Calculated properties

ScPb2NbO6 (space group Pmm2, orthorhombic) (ε_biax = -4.5% in the (010) plane) was studied in r²SCAN, where its directional harmonic mean hole mass ⟨1/mh*⟩⁻¹ equals 0.504 m_e.
Sc2YN3 (space group I4/mmm, tetragonal) (ε_biax = +0.8% in the (001) plane) was studied in GGA-PBEsol, where its average volume per atom equals 12.5 Å³ per atom.
Within GGA-PBEsol, W2MoSi6 (space group C2/m, monoclinic) (-1.5% uniaxial deformation along [100]) is found to have a distance from silicon to the furthest atom in its first coordination sphere of 2.630 Å and a mean transverse normal strain of 0.272 %.
AlCu (space group R-3m, rhombohedral) (ε_biax = +0.5% in the (10-10) plane) was studied in GGA-PBE, where its calculated Eg equals 0.00 eV. In the lab, unstrained AlCu (body-centered orthorhombic) shows a band gap of 0 eV (metallic, no gap).
SnMoS4 (space group P-6m2, hexagonal) was studied in DFT-LDA, where its average volume per atom equals 18.9 Å³ per atom.
Si4Ge3C (space group P-43m, cubic) (uniaxial ε_[111] = -1.5%, ε⊥ = 0) was studied in GGA-PBEsol (remark: doubtful: it includes the strain energy of another functional's geometry), where its energy difference ΔE with respect to the unstrained lattice equals 0.125 meV/atom.
Within DFT-LDA, Al3PAs2 (space group P3m1, trigonal) is found to have a directional harmonic mean hole mass ⟨1/mh*⟩⁻¹ of 0.250 m_e.
zinc(II) oxide (space group F-43m, cubic) was studied in HSE06@PBE, where its calculated lowest direct band-gap energy E_dir equals 2.357 eV. In experiments on it, the band gap is 3.27 eV (zinc blende).
ordered Sn0.5Ge0.5 (space group I-4m2, tetragonal) was studied in MACE-MPA-0 (machine-learned potential) (remark: without LO-TO splitting), where its highest Γ-point phonon frequency equals 216 cm^-1.
4H-Ge (space group P63/mmc) (+1% biaxial strain in the (0001) plane) was studied in Tersoff (force field), where its energy difference ΔE with respect to the unstrained lattice equals 2.551 meV/atom and its avg. in-plane stress (+ = tension) equals 1.776 GPa.
Si2CGe (space group P3m1, trigonal) (ε_biax = +1% in the (0001) plane) was studied in GGA-PBEsol, where its out-of-plane strain normal to (0001) equals -0.601 %.
Within GGA-PBEsol, a 2D sheet of tin(II) selenide (in-plane εxx = εyy = +3%) (remark: doubtful: the k-points may have missed a band edge, or a crossing of bands) is found to have a calculated lowest direct band-gap energy E_dir of 0.980 eV.
ordered Cd0.125Zn0.875Te (space group R3m, rhombohedral) (ε_biax = -1% in the (0001) plane) was studied in GGA-PBE, where its out-of-plane strain normal to (0001) equals 0.597 %.
Within LAK, HfZrTi2O8 (space group C2/m) (+0.5% biaxial strain in the (100) plane) is found to have a CBM effective mass of 1.02 m_e.
SnSi11 (space group P-4m2) (+1% biaxial strain in the (001) plane) was studied in r²SCAN, where its calculated Eg equals 0.43 eV.
NbWSe4 (space group P-3m1, trigonal) was studied in r2SCAN+rVV10 (remark: doubtful: it includes the strain energy of another functional's geometry), where its ΔHf equals -0.78 eV/atom.
Within r²SCAN, Ag3In3Sn2 (space group Pmm2) is found to have a distance from silver to the furthest atom in its first coordination sphere of 3.362 Å.
Within HSE06@PBE, InAl2GaS6 (space group R3, rhombohedral) (+3.6% (11-20) biaxial strain, out-of-plane dimension fixed) is found to have a calculated Eg of 2.16 eV.
zinc-blende SiGe (space group F-43m) was studied in MACE-MPA-0 (machine-learned potential), where its vt (polycrystal) equals 3.337 km/s and its θD^el equals 395.9 K.
Within GGA-PBEsol, Heusler MnCo2Ga (space group Fm-3m, cubic) is found to have a θD^el of 486.0 K. As measured, it has a Debye temperature of 360 K (L21 full Heusler, single crystal, calorimetric, specific heat).
anti-NiAs-type niobium mononitride was studied in GGA-PBEsol, where its ρ_calc equals 8.362 g/cm³, its mean NN distance equals 2.219 Å, its unit-cell edge length a equals 2.905 Å, its cell length c equals 5.811 Å and its mean distance between the niobium site and the 6 closest atoms equals 2.219 Å. When it is measured, a = 2.968, c = 5.548 Å (hexagonal). When NbN (phase not stated) is measured, the density is 8470 kg/m³.
ordered Cd0.25Zn0.75 (space group Pmm2, orthorhombic) (-0.8% uniaxial deformation along [010]) was studied in MACE-MPA-0 (machine-learned potential), where its average volume per atom equals 17.0 Å³ per atom.
Cd3SiGe2N6 (space group C2/m, monoclinic) was studied in DFT-LDA (remark: doubtful), where its directional harmonic mean hole mass ⟨1/mh*⟩⁻¹ equals 0.613 m_e.
Fe2AsBr (space group P-6m2, hexagonal) (moments aligned ferromagnetically) was studied in GGA-PBEsol, where its ΔHf equals 0.09 eV/atom.
Co5SbAs (space group Fd-3m) was studied in GGA-PBE, where its ΔHf equals 0.11 eV/atom.
wurtzite lithium bromide (space group P63mc, hexagonal) was studied in PBE0@PBE, where its calculated lowest direct band-gap energy E_dir equals 6.881 eV. Experiment gives LiBr (NaCl structure, Fm-3m) a band gap of 7.6 eV.
MnPdOSe (space group Cm) was studied in DFT-LDA, where its average volume per atom equals 13.7 Å³ per atom.
Within GGA-PBEsol, Ti8Mo4CN3 (space group P-3m1, trigonal) (under an applied pressure of 8 GPa) is found to have a mean density of states in a window of roughly ±0.4 eV centred on EF of 0.831 states/eV per atom.
ZrO2 (space group P42/nmc) (+1.2% uniaxial strain along [001]) was studied in GGA-PBEsol, where its calculated lowest direct band-gap energy E_dir equals 4.119 eV. Measurements on ZrO2 (tetragonal, P42/nmc) find a smallest direct gap of 5.87 eV (film, nanostructure, 5 nm layers in Al2O3 nanolaminate, Al2O3 absorption subtracted, optical transmission and reflection).
aluminium tantalate (space group P-4m2, tetragonal) was studied in GGA-PBE, where its calculated Eg equals 3.04 eV.
molybdic oxide (space group Pna21, orthorhombic) (sheared by +2.25% between the [001] and [010] axes) was studied in HSE06@PBE, where its calculated lowest direct band-gap energy E_dir equals 3.236 eV. Experimentally, MoO3 (orthorhombic alpha-MoO3, Pnma) has a smallest direct gap of 3.2 eV (nanostructure, diffuse reflectance spectroscopy).
Ga4C (space group R-3m, rhombohedral) (+1% (0001) biaxial strain, out-of-plane dimension fixed) was studied in r²SCAN, where its mean NN distance equals 2.059 Å, its minimum distance from Ga to its nearest neighbors equals 2.113 Å and its distance from gallium to the furthest atom in its first coordination sphere equals 2.671 Å.